DFT results

r2SCAN meta-GGA run on F6 Li1 Pt1 Rb1 (P312, #149) finished: volume = 16 Å³/atom
r2SCAN meta-GGA run on S1 Sc2 Se2 (Immm, #71) finished: volume = 23 Å³/atom
EDIP (force field) run on open-framework elemental silicon (Si24) (Cmcm, #63), ε_biax = -0.5% in the (010) plane finished: volume = 22 Å³/atom [experiment: unstrained Si (Fd-3m): volume = 20.02 Å³/atom (diffraction)]
PET-OMat-S (machine-learned potential) run on Al4 Ga1 N5 (R3m, #160), under 2 GPa finished: volume = 11 Å³/atom
PET-MAD-S 1.6 (machine-learned potential) run on F6 Pd1 Tl2 (Fm-3m, #225) finished: volume = 17 Å³/atom
r²SCAN+D3(BJ) run on Al1 B1 Ga2 P4 (I-42m, #121) finished: volume = 18 Å³/atom
DFT (PBEsol) run on SrCaCdGa (F-43m) finished: volume = 27 Å³/atom
r²SCAN+D3(BJ)-ATM run on Cs3 Li3 P2 (R-3m, #166) finished: volume = 31 Å³/atom
HSE06 hybrid DFT run on Cd2 Ga3 Li1 Sc6 (Immm, #71) finished: volume = 20 Å³/atom
HSEsol run on BaAuSn (P63/mmc) finished: volume = 31 Å³/atom
HISS run on Mg4 Ni1 Rh1 (P2/m, #10) finished: volume = 17 Å³/atom
DFT (PBEsol) run on tetragonal yttrium orthoniobate (I4_1/a, #88) finished: volume = 12 Å³/atom [experiment: YNbO4 (C2/c): volume = 12.36 Å³/atom (diffraction)]